Simulation summary

1. PbZr2GeO8 (#121): HSE06 theoretical VBM–CBM gap 2.6 eV
2. GeS (Ama2), interstitial H: the study of a defect (r2SCAN+rVV10, against HSE06's band edges) defect formation energy E_f (E_F at midgap, most favorable chemical potentials) 0.96 eV
3. Sc2HfWOs4 (R-3m): r²SCAN bulk elastic modulus 239 GPa
4. cubic Laves phase LuCo2 (#227): r²SCAN cell volume per atom 15 Å³/atom; vs experiment: volume = 15.06 Å³/atom (diffraction)